Task: estimate the r2SCAN result for RhCo3Al4 in P4/mmm (uniaxially strained by +2.25% along [001]).
Answer: computed bandgap 0.00 eV

Q: What does r2SCAN+D3(BJ) give for TaSe5 in Cmcm (3 GPa)?
A: The computed bandgap is 0.00 eV.

Q: What does evGW0@PBEsol give for YAuOSe in Cmme?
A: The computed bandgap is 0.81 eV.

Task: estimate the LDA result for Al3BNP3 in Cm (+2% (010) biaxial strain).
Answer: computed bandgap 0.00 eV

Task: estimate the r2SCAN+D3(BJ) result for elemental sulfur in P2_1/c (+2% biaxial strain parallel to (010), zero out-of-plane strain).
Answer: computed bandgap 2.58 eV
In experiments on unstrained S (Fddd), the band gap is 2.65 eV (298 K).

Q: What does rSCAN give for Al2BN2As in P3m1?
A: The computed bandgap is 0.00 eV.

Task: estimate the rVV10 result for argon in Fm-3m (2 GPa).
Answer: computed bandgap 8.65 eV
In experiments on Ar (solid) at ambient pressure, the band gap is 14.15 eV (20 K, from exciton series limit, vacuum ultraviolet reflectance).

Task: estimate the vdW-DF2 result for Cu2CdSnTe4 in I-42m.
Answer: computed bandgap 0.00 eV

Q: What does HSE06 give for In3B2As5 in Imm2 (-1.5% (100) biaxial strain)?
A: The computed bandgap is 0.69 eV.

Task: estimate the GW (G0W0@PBE) result for elemental iodine in I4/mmm.
Answer: computed bandgap 0.00 eV
As measured, I (phase not stated) has a band gap of 1.3 eV (approximate).

Task: estimate the SCAN+rVV10 result for NbPt2S4Se2 in C2/m (6 GPa).
Answer: computed bandgap 0.00 eV

Q: What does HSE06 give for M-diniobium pentoxide (uniaxially strained by -2% along [110])?
A: The computed bandgap is 2.75 eV.
As measured, unstrained Nb2O5 (phase not stated) has a band gap of 3.4 eV (approximate).

Task: estimate the HSEsol result for ordered Sr0.5Ca0.5Te2 in P4/nbm (uniaxially strained by +0.8% along [110]).
Answer: computed bandgap 0.72 eV

Task: estimate the PBEsol result for D019 Fe3Ge in P63/mmc (+2.4% uniaxial strain along [0001]).
Answer: computed bandgap 0.00 eV

Task: estimate the HSE06 result for WS3 in Pm-3m (+1% uniaxial strain along [111], other dimensions held).
Answer: computed bandgap 0.00 eV

Task: estimate the WC result for PbGe2SeTe2 in I4/mmm.
Answer: computed bandgap 0.33 eV

Q: What does r2SCAN give for CF5NS2 in P-1 (at 4.5 GPa)?
A: The computed bandgap is 3.55 eV.

Q: What does r2SCAN give for BaPbNCl in Pmm2 (4.5 GPa)?
A: The computed bandgap is 0.00 eV.

Q: What does HSE06 give for Ca2MgAg4In3 in P-4m2?
A: The computed bandgap is 0.00 eV.

Q: What does r2SCAN-L give for Ti3NbCo2 in P4/mmm?
A: The computed bandgap is 0.00 eV.

Task: estimate the evGW0@r2SCAN result for GaAl4BP6 in Cm (uniaxially strained by +1% along [010]).
Answer: computed bandgap 2.05 eV

Q: What does HSE06 give for Mg4Nb2S9 in P6_3/m?
A: The computed bandgap is 2.43 eV.

Q: What does GW (G0W0@PBEsol) give for beryllium monoxide in P4_2/mnm (+0.5% (001) biaxial strain)?
A: The computed bandgap is 9.86 eV.
When unstrained BeO (wurtzite, P63mc) is measured, the band gap is 10.6 eV.

Q: What does PBE0+SOC give for caesium uranate in I4/mmm (+0.75% (001) biaxial strain)?
A: The computed bandgap is 3.79 eV.

Q: What does PBEsol give for Au5Ag4Sb in P3m1?
A: The computed bandgap is 0.00 eV.

Task: estimate the HSE06 result for BiPb2TaO6 in I4/m.
Answer: computed bandgap 2.30 eV

Q: What does HSE06 give for Ti6CoAg in I4/mmm?
A: The computed bandgap is 0.00 eV.

Q: What does HSE06 give for MgCd5Se6 in R3?
A: The computed bandgap is 1.88 eV.

Task: estimate the DD-PBE0 result for C5H13Cl3N2Zn in P2_1 (4 GPa).
Answer: computed bandgap 8.64 eV

Q: What does HSE06+D3 give for AsOF in Cc?
A: The computed bandgap is 5.54 eV.

Q: What does LDA give for Y2SnTe4 in Cm?
A: The computed bandgap is 0.67 eV.

Task: estimate the HSE06 result for ilmenite-type zinc metatitanate in R-3 (uniaxially strained by +0.5% along [0001]).
Answer: computed bandgap 4.83 eV
When unstrained ZnTiO3 (R-3) is measured, the band gap is 3.1 eV.